DFT results

BaIn₂O₄ (space group R3̄m, No. 166) was studied in r2SCAN+D3(BJ), where its heat of formation equals -2.1 eV/atom.
SrMg₂Ir₄Si₄ (space group I4̄2m, No. 121) (uniaxially strained by -1% along [100]) was studied in mTASK, where its DOS within ~0.4 eV of EF equals 0.342 states/eV per atom.
Within HSE12s, Ba3Sr3Pb2SbGe3 (space group C2) (-2% biaxial strain in the (010) plane) is found to have a theoretical VBM–CBM gap of 0.0 eV.
Within r2SCANh, PtTl2F6 (space group P-3m1) (remark: doubtful: the step to a band edge, which was taken from another method's bands, may not hold here) is found to have a theoretical minimum direct band gap of 3.601 eV and a median photon energy of the optical transitions of 8.179 eV.
B₂PAs (space group P3m1, No. 156) (-1.2% (0001) biaxial strain) was studied in GGA-PBEsol, where its V/N equals 12 Å³/atom.
Within MN15-L, V₂Se₃Te (space group R3m, No. 160) is found to have a magnetization M of 0.3 μB/atom.
Within r2SCAN+D4, C10H12Sb2O4 (space group P-1) is found to have an effective mass of electrons of 1.56 mₑ.
Within rev-vdW-DF2, TiZrS₂Se₂ (space group P3̄m1, No. 164) is found to have a DOS within ~0.2 eV of EF of 0.276 states/eV per atom, an arithmetic mean of the Voigt and Reuss shear moduli of 26.23 GPa, a modulus of elasticity (Hill average) of 63.80 GPa, a stiffness matrix element C11 of 118.2 GPa, a stiffness matrix element C12 of 23.73 GPa and a stiffness matrix element C13 of 12.19 GPa.
Within r2SCAN+D4, RbMg₄Sb₃ (space group P4/mmm, No. 123) (uniaxially strained by -0.5% along [001]) is found to have a V/N of 31 Å³/atom.
Within SevenNet-l3i5 (machine-learned potential), Ti₅FeZn₄ (space group P4/mmm, No. 123) (remark: doubtful: it relaxed to a cell whose proportions differ from the given one's by over 8%) is found to have a V/N of 15 Å³/atom.
C₃H₅N₅ (space group P2₁/c, No. 14) (at a pressure of 4 GPa) was studied in DD-RSH-CAM, where its theoretical VBM–CBM gap equals 6.4 eV.
Within GGA-PBEsol, MgZr₃N₄ (space group I4/mmm, No. 139) is found to have a V/N of 11 Å³/atom.
Within r²SCAN, In₅SbAs₄ (space group I4/mmm, No. 139) is found to have a V/N of 24 Å³/atom.
Within HISS+SOC, LaZnGa (space group Imm2, No. 44) is found to have a DOS within ~0.2 eV of EF of 0.356 states/eV per atom.
Experiment gives Sn2TiO4 (P42/mbc) an optical gap of 1.5 eV (roughly, the onset of the photovoltage, at an unstated temperature, by surface photovoltage spectroscopy, on a powder). Within optPBE-vdW, Sn₂TiO₄ (space group P4₂/mbc, No. 135) (+4.5% (001) biaxial strain) is found to have a theoretical minimum direct band gap of 1.334 eV.
CuZnHgBSe₄ (space group I4̄, No. 82) (uniaxially strained by +1% along [100]) was studied in r²SCAN, where its V/N equals 21 Å³/atom.
Cs₂I₃Br (space group C2/m, No. 12) was studied in GGA-PBEsol (remark: doubtful), where its effective mass of electrons equals 0.88 mₑ.
Mg2ZnCdO4 (space group P-1) was studied in r²SCAN, where its effective mass of electrons equals 0.27 mₑ.
Ta₈Nb₂MnMo (space group I4/mmm, No. 139) was studied in SevenNet-0 (machine-learned potential), where its arithmetic mean of the Voigt and Reuss shear moduli equals 27.01 GPa, its modulus of elasticity (Hill average) equals 77.74 GPa, its stiffness matrix element C11 equals 259.9 GPa, its stiffness matrix element C12 equals 198.8 GPa, its stiffness matrix element C13 equals 192.7 GPa and its stiffness matrix element C33 equals 234.3 GPa.
Rb₂CaSe₂O₈ (space group R3̄m, No. 166) was studied in r²SCAN, where its V/N equals 16 Å³/atom.
LaRu2Zn2C (space group P4/mmm) was studied in GGA-PBEsol, where its stiffness matrix element C33 equals 240.2 GPa, its stiffness matrix element C44 equals 75.62 GPa, its isotropic Poisson ratio (VRH) equals 0.259, its longitudinal wave velocity of the polycrystalline aggregate equals 5.774 km s⁻¹, its vt (polycrystal) equals 3.293 km s⁻¹ and its Debye temperature ΘD from the average sound velocity equals 437.6 K.
C₁₂H₁₀Cl₂ZnN₂O₄ (space group P1̄, No. 2) (uniaxially strained by -1.5% along [100]) was studied in MS1, where its theoretical minimum direct band gap equals 3.042 eV.
TiNi₃SiGe (space group P6̄m2, No. 187) was studied in PET-OMat-S (machine-learned potential), where its stiffness matrix element C11 equals 11.07 GPa, its stiffness matrix element C12 equals 384.6 GPa, its stiffness matrix element C13 equals 64.83 GPa, its stiffness matrix element C33 equals 327.0 GPa and its stiffness matrix element C44 equals -8.32 GPa.
Within r2SCAN-L, Fe6InSi (space group P-6m2) is found to have a DOS within ~0.2 eV of EF of 0.609 states/eV per atom, a spin polarisation in the vicinity of the Fermi level of -24.87 % and a maximum local spin moment of 2.362 μ_B.